{"compound": "Pt4Cu3", "space_group": "I4/mmm", "system": "(100) surface, 4.1 Å film", "method": "DFT (PBEsol)", "density of states within about 0.2 eV of the Fermi level [states/eV per atom]": 1.242}
{"compound": "Sr3Nb4O12", "space_group": "Im-3", "method": "DFT-LDA", "density of states within about 0.4 eV of the Fermi level [states/eV per atom]": 0.169}
{"compound": "AlSnO3", "space_group": "P-31m", "system": "Cd substituting for Al, 1 in 6", "method": "r2SCAN meta-GGA", "remark": "doubtful", "substitution energy [eV]": 8.2}
{"compound": "Sc3NiGa3Ge2", "space_group": "P31m", "method": "r2SCAN+rVV10", "density of states within about 0.4 eV of the Fermi level [states/eV per atom]": 0.455}
{"compound": "CuO2", "space_group": "R-3m", "system": "nanosheet, 2-layer-thick film", "method": "r2SCAN+D3(BJ)", "density of states within about 0.2 eV of the Fermi level [states/eV per atom]": 1.179}
{"compound": "Ac3O4I", "space_group": "P4/mmm", "system": "tellurium dopant on an iodine site (TeI), 1-in-4 replacement", "method": "MS1", "net spin moment of the cell [μB]": 1, "largest spin moment on one atom [μB]": 0.258}
{"compound": "MnPd3Al4", "space_group": "P4/mmm", "system": "(110) facet, film 6.3 angstroms in thickness", "method": "HSE06 hybrid DFT", "net magnetic moment [μB per atom]": 0.5}
{"compound": "SnWMoS6", "system": "neutral S vacancy (next to 1 Sn and 2 W) in a sheet, 27-atom cell", "method": "DFT (PBEsol)", "ionization potential [eV]": 5.4}
{"compound": "SrSbO2Cl", "space_group": "Cmcm", "method": "HSE06 hybrid DFT", "calculated widest gap near the Fermi level [eV]": 4.191, "calculated gap between filled and empty levels [eV]": 4.191}
{"compound": "ScIn3GaN5", "space_group": "R3m", "system": "(11-20) surface, 5.2 Å film", "method": "rMS-RPBEl", "ionization potential [eV]": 4.5}
{"compound": "Hf3Ge2", "space_group": "P4/mbm", "system": "Na substituting for Hf (4-fold site), 1 in 18", "method": "r2SCAN+SOC", "density of states within about 0.4 eV of the Fermi level [states/eV per atom]": 0.545}
{"compound": "Pd2Te2SeS", "space_group": "P21", "system": "(100) facet, film 6.1 angstroms in thickness", "method": "HSE06 hybrid DFT", "remark": "doubtful: this k-mesh is coarse for a metal", "ionization potential [eV]": 5.3}
{"compound": "Cs2PbZn2S4", "space_group": "C2/m", "system": "antimony dopant on a sulfur site (SbS) (3-fold site), 1-in-12 replacement", "method": "HSE06 hybrid DFT", "calculated widest gap near the Fermi level [eV]": 1.662, "calculated gap between filled and empty levels [eV]": 0.507, "net spin moment of the cell [μB]": 1, "largest spin moment on one atom [μB]": 0.181}
{"compound": "Hg3S2Se", "space_group": "Cc", "method": "mBJ", "calculated widest gap near the Fermi level [eV]": 0.417, "calculated gap between filled and empty levels [eV]": 0.417}
{"compound": "Hf2IrSi2", "space_group": "C2/m", "method": "optB88-vdW", "density of states within about 0.4 eV of the Fermi level [states/eV per atom]": 0.361}
{"compound": "Ag2AlF5", "system": "thin film exposing the (010) face, slab thickness of about 14 Å, indexed in the ordered cell, F atoms nearest the surface replaced with Cl", "method": "PBEsol+D3", "ionization potential [eV]": 7.2}
{"compound": "LaAuS2", "space_group": "Pbcm", "system": "zirconium dopant on a lanthanum site (ZrLa), 1-in-8 replacement", "method": "HSE06 hybrid DFT", "calculated widest gap near the Fermi level [eV]": 1.711, "calculated gap between filled and empty levels [eV]": 0.000}
{"compound": "FeC6N6H8O2", "space_group": "C2/m", "method": "HISS", "calculated gap between filled and empty levels [eV]": 4.584, "largest spin moment on one atom [μB]": 3.645}
{"compound": "ZrPdSi", "space_group": "P31m", "system": "Ga substituting for Si (next to 6 Pd and 3 Zr), 1 in 9", "method": "r2SCAN meta-GGA", "substitution energy [eV]": 0.5}
{"compound": "Ti5Te4", "space_group": "I4/m", "method": "r2SCAN meta-GGA", "calculated band gap [eV]": 0.0}
{"compound": "BaSr", "system": "thin film exposing the (10-10) face, thickness of about 11 Å, with substitution of the outermost Ba by Eu", "method": "DFT (PBEsol)", "work function [eV]": 2.6}
{"compound": "SnSi3O8", "space_group": "P3m1", "method": "DFT (PBEsol)", "remark": "doubtful: two programs disagree under PBEsol", "energy of mixing from SiO2 and SnO2 in the P63/mmc structure [meV/atom]": 56.55}
{"compound": "La2Pd5Ge2", "space_group": "P4/mmm", "system": "neutral palladium on the germanium site (PdGe), 36-site supercell", "method": "TASK", "density of states within about 0.4 eV of the Fermi level [states/eV per atom]": 0.370}
{"compound": "MgScPd6", "space_group": "P4/mmm", "method": "DFT-LDA", "density of states within about 0.4 eV of the Fermi level [states/eV per atom]": 0.838}
{"compound": "Pt3NiO8", "space_group": "R-3m", "method": "DFT-LDA", "remark": "doubtful", "mean electron effective mass [electron masses]": 2.23}
{"compound": "Fe14CoNi", "space_group": "Cmmm", "system": "neutral cobalt on the iron site (CoFe) (site 1 of 6), 32-site supercell", "method": "DFT (PBEsol)", "density of states within about 0.4 eV of the Fermi level [states/eV per atom]": 0.933, "spin polarisation near the Fermi level [%]": 3.37, "net spin moment of the cell [μB]": 69.89, "largest spin moment on one atom [μB]": 2.568}
{"compound": "FeCo5Ga6", "space_group": "Immm", "system": "(001) facet, film 12.0 angstroms in thickness", "method": "HSE06 hybrid DFT", "remark": "doubtful: it includes the strain energy of another functional's geometry", "surface energy [J/m²]": 2.0}
{"compound": "La2Pt4GeSi3", "space_group": "P-4m2", "system": "neutral nitrogen in an interstitial position (N(i)), 30-site supercell", "method": "r2SCAN+SOC", "density of states within about 0.4 eV of the Fermi level [states/eV per atom]": 0.386}
{"compound": "FeIr3", "space_group": "P4/mmm", "system": "beryllium dopant on an iridium site (BeIr) (site 1 of 2), 1-in-24 replacement", "method": "DFT (PBEsol)", "density of states within about 0.4 eV of the Fermi level [states/eV per atom]": 1.040, "net spin moment of the cell [μB]": 0.002, "largest spin moment on one atom [μB]": 2.296}
{"compound": "2H-NbS2", "system": "palladium dopant on a niobium site (PdNb), 1-in-8 replacement", "method": "rev-vdW-DF2", "density of states within about 0.4 eV of the Fermi level [states/eV per atom]": 0.523}
{"compound": "TaMoN", "space_group": "P4/nmm", "observed": "volume 12.34 Å³/atom (diffraction)", "method": "r2SCAN meta-GGA", "volume [Å³ per atom]": 12}
{"compound": "CsCuBr3", "space_group": "I4/mmm", "system": "neutral missing bromine atom (VBr) (site 2 of 2), 30-site supercell, all Δμ = 0 relative to the elemental phases", "method": "HSE06 hybrid DFT", "remark": "doubtful: it includes the strain energy of another functional's geometry", "formation energy [eV]": -0.1}